(NH4P)(PNH2F2) (Pc) | r2SCAN+D4 | crystal density: 1.69 g/cm^3 | signed distance to the hull of all other phases (positive above): 159 meV atom⁻¹
RbNaGd2O4 (Cmcm) | DFT (PBE) | total magnetic moment per atom: 0.00 Bohr magnetons per atom
cobalt trifluoride (CoF3) (Pnma) | r2SCAN+U | largest altermagnetic splitting between spin-up and spin-down bands: 0.11 eV | average altermagnetic spin splitting: 0.010 eV | energy of the lowest non-altermagnetic order relative to the lowest altermagnetic order: 16.9 meV per magnetic atom
KPtBi (P213) | HSE06 hybrid DFT | theoretical band gap: 0.00 eV
Ba2InBSe5 (Pmc21) | HSE06 hybrid DFT | theoretical lowest direct bandgap: 2.44 eV
Nb4Ni2N (Fd-3m) | r2SCAN meta-GGA | total magnetic moment per atom: 0.00 Bohr magnetons per atom
VCr2Si (Fm-3m) | r2SCAN meta-GGA | bulk modulus B_0: 188 GPa
SrNi(CN)4 (C2/m) | r2SCAN meta-GGA | theoretical band gap: 3.00 eV
K2NiP2 (Cmcm) | r2SCAN meta-GGA | E_f: -0.35 eV per atom
LiWOs2 (Fm-3m) | r2SCAN meta-GGA | crystal density: 17.19 g/cm^3 | signed distance to the hull of all other phases (positive above): 61 meV atom⁻¹ | cohesive energy E_c: 6.42 eV per atom | density of states at the Fermi level: 0.71 per eV per atom
cadmium silicon phosphide (CdSiP2) (I-42d) | HSE06 under pressure (with r2SCAN's cells and pressures) | HSE06 volume deformation potential of the minimum direct band gap: 2.40 eV
CoFeF6 (P21/c), transition: Curie | r2SCAN+U fit to orders, mean field | T_C^MFA (total-energy mapping): 588 K
Au3In (P63/mmc), non-spin-polarized | r2SCAN meta-GGA | atomic volume: 18.5 A^3/atom [experiment: Au3In (Pmmn): volume = 17.98 Å³/atom (diffraction)]
Cs3TlPoS (Pmn21) | optB86b-vdW | theoretical band gap: 1.57 eV
U2In3Sn3 (Pmmm) | r2SCAN meta-GGA | E_f: -0.30 eV per atom
Mg2SiS4 (I-42m) | HSE06 hybrid DFT | total magnetic moment per atom: 0.00 Bohr magnetons per atom
cesium tin(IV) iodide (Cs2SnI6) (Fm-3m) | DFT (PBE) | atomic volume: 48.5 A^3/atom [experiment: volume = 43.67 Å³/atom (293 K, diffraction)]
Li7CuFe2O10 (C2) | r2SCAN+U | E_f: -1.70 eV per atom
Mo3SeS3 (R-3) | r2SCAN+rVV10 | crystal density: 5.74 g/cm^3 | signed distance to the hull of all other phases (positive above): 46 meV atom⁻¹ | cohesive energy E_c: 5.03 eV per atom | density of states at the Fermi level: 0.58 per eV per atom
FeIrO4 (Cmmm) | r2SCAN meta-GGA | total magnetic moment per atom: 0.52 Bohr magnetons per atom
Ba8Mn13Pd3O40 (P-1) | r2SCAN+U | crystal density: 5.53 g/cm^3 | signed distance to the hull of all other phases (positive above): 23 meV atom⁻¹
potassium chlorate (KClO3) (Pnma) | DFT (PBEsol) | total magnetic moment per atom: 0.00 Bohr magnetons per atom
LuCmO3 (R3c) | r2SCAN meta-GGA | E_f: -3.65 eV per atom
Pm4Bi2O9 (C2/m) | r2SCAN meta-GGA (remark: 4f moments left out) | total magnetic moment per atom: 0.00 Bohr magnetons per atom